Simulation summary

Within DFT (r2SCAN), V11Cr (space group Cmmm) is found to have a volume of 13.1 Å³/atom.
LaPtGa2 (space group #63) was studied in DFT (PBEsol), where its volume equals 20.7 Å³/atom.
AsO2 (arsenic dioxide) (space group #141) was studied in PET-OMAD-S (machine-learned potential), where its volume equals 12.4 Å³/atom. Experiment gives AsO2 (Pnma) a volume of 13.63 Å³/atom (diffraction).
Os2Fe4GaSn (space group #38) (-2.4% isotropic strain within the (010) plane) was studied in DFT (PBEsol), where its volume equals 13.0 Å³/atom.
Within DFT (r2SCAN), SrPbO2 (space group P-3m1) is found to have a volume of 17.2 Å³/atom.
Within PET-OMAD-S (machine-learned potential), Ti2IrRh5 (space group #139) is found to have a volume of 13.8 Å³/atom.
Within DFT (PBEsol), 8H-zinc sulfide (-1.2% isotropic strain within the (11-20) plane) is found to have a volume of 19.0 Å³/atom. In the lab, unstrained ZnS (8-layer polytype, P63mc) shows a volume of 19.71 Å³/atom (diffraction).
Within DFT (PBEsol), Sc6Si2BC (space group C2/m) is found to have a volume of 17.4 Å³/atom.